Q: What does HSE06 give for the neutral Sc vacancy (V_Sc) in monoclinic Sc2Y4O9 [C2/m] (simulation box of 30 atoms)?
A: The calculated widest gap near the Fermi level is 3.044 eV, the calculated gap between filled and empty levels is 2.259 eV, the net spin moment of the cell is 1 μB and the largest spin moment on one atom is 0.410 μB.

Q: What does r²SCAN give for a neutral Au-on-Rh antisite in AuRhO2 [P63/mmc] (32-atom cell, from the pure elements)?
A: The formation energy is 3.58 eV.

Q: What does PBEsol give for monoclinic Sn2Sb3O10 [C2/m]?
A: The volume is 13.4 Å³ per atom.

Task: estimate the r²SCAN result for the neutral W vacancy (V_W) in tetragonal Mo2WNb [P4/mmm] (simulation box of 32 atoms).
Answer: density of states within about 0.4 eV of the Fermi level 0.638 states/eV per atom

Q: What does r2SCAN+rVV10 give for a neutral O vacancy (site 1 of 4) in MgZn7O8 [C2/m] (48-atom cell, from the pure elements)?
A: The formation energy is 5.38 eV.

Q: What does LDA give for In incorporated on the Ge sublattice (In_Ge) (site 2 of 2) in rhombohedral Sn2Ge4Te7 [R-3m] (site fraction 1/16) (remark: doubtful: it includes the strain energy of another functional's geometry)?
A: The substitution energy is -0.57 eV.

Task: estimate the PBEsol+D3 result for wurtzite cadmium oxide [P6_3mc].
Answer: volume 16.1 Å³ per atom
Measurements on CdO (Fm-3m) find a volume of 12.94 Å³/atom (diffraction).

Task: estimate the r2SCAN+SOC result for a neutral Sr vacancy in SrAu3Ag2 [P6/mmm] (36-atom cell, from the pure elements) (remark: doubtful: it includes the strain energy of another functional's geometry).
Answer: formation energy 2.59 eV